Formula, Symmetry, Case, Method, Remark, Net magnetic moment [μB per atom], experiment
Ta4Co3Ir3Al6, "C2, monoclinic", -, r2SCAN, -, 0.33, -
Pu2Rh2In, "P4/mbm, tetragonal", -, HSE06, -, 2.03, -
MnAt2, "C2/m, monoclinic", -, optB86b-vdW, -, 0.00, -
MnSe2, "P-3m1, trigonal", -, LDA, -, 0.77, "MnSe2 (P-3m1): saturation moment per atom 1.3 μB (monolayer, film, approximate, MBE-grown on GaSe-seeded GaAs)"
Sc4Mn2Fe2Si3Ge, "Pm, monoclinic", -, HSE06, -, 1.09, -
FePt2Ni, P4/mmm, +4.5% shear strain between [110] and [001], r2SCAN-L, -, 1.21, -
CsCl-type TiAu, -, at 7.5 GPa, r2SCAN+SOC, doubtful, 0.53, -
CeBiTe, "P4/nmm, tetragonal", -, BEEF-vdW, -, 0.27, -
Ni2CoSn, F-43m, -, BEEF-vdW, -, 0.30, -
Fe4Pt3Ni, "Pmmm, orthorhombic", -, r2SCAN, -, 1.78, -
Y3CoGaS7, "P63, hexagonal", spins ferromagnetic, r2SCAN, -, 0.25, -
MnWC2, "P63/mmc, hexagonal", on the lattice of MnWN2, r2SCAN, -, 0.75, -
MnFe5Al4, "P4/mmm, tetragonal", -, HSE06, -, 1.26, -
CrAl2S4, "P-1, triclinic", -, HSE06, -, 0.00, -
MgV2O5, "Cmcm, orthorhombic", at 6 GPa, r2SCAN, -, 0.25, -
TiMoS2Te2, "P-6m2, hexagonal", +1.5% biaxial strain in the (0001) plane, LDA, doubtful: the smearing may have much effect on the result, 0.00, -
PdPt4Ni3, "I4/mmm, tetragonal", -, HSE06, -, 0.62, -
Mn2CoPt2Ni3, "Amm2, orthorhombic", -, mBEEF, -, 1.56, -
B20 MnSi, P213, at 5 GPa, v2-sregTM, -, 0.50, "MnSi (cubic B20, P213) at ambient pressure: saturation moment per atom 0.2 μB (single crystal, SQUID magnetometry)"
CsMnBr3, "P63/mmc, hexagonal", -1% biaxial strain in the (0001) plane, PBEsol, not the ground state, 1.00, -
NbCo4Pt, "F-43m, cubic", +3% biaxial strain in the (001) plane, LDA, -, 0.67, -
CrPt6Pb, "P4/mmm, tetragonal", -, WC, -, 0.35, -
TiTaO4, "P2/c, monoclinic", -, PBEsol, -, 0.16, -
C10H12Br2CuN4O2, "P-1, triclinic", at 2 GPa, Hartree-Fock, -, 0.03, -
RhCo3Ag3Pt, "P-4m2, tetragonal", -, BEEF-vdW, -, 0.83, -
BaCuCrAs2, "I-4m2, tetragonal", spins parallel, HSE06, -, 0.60, -
2H-VS2, "P63/mmc, hexagonal", -, r2SCAN, -, 0.33, -
Sr2La2NiW2O12, "R-3m, rhombohedral", at 20 GPa, BLYP, -, 0.11, "Sr2La2NiW2O12 (R-3) at ambient pressure: saturation moment per atom 0.1016 μB (powder, 2 K, SQUID saturation magnetization)"
GdZnSi, "P-6m2, hexagonal", -, HSE06, -, 2.43, -
Ru3Si, Fm-3m, -, LDA, -, 0.22, -
Ti2Ag3, "I4/mmm, tetragonal", at 10 GPa, r2SCAN, -, 0.42, -
Ru2Ag2Co, R3m, spins parallel, BEEF-vdW, -, 0.33, -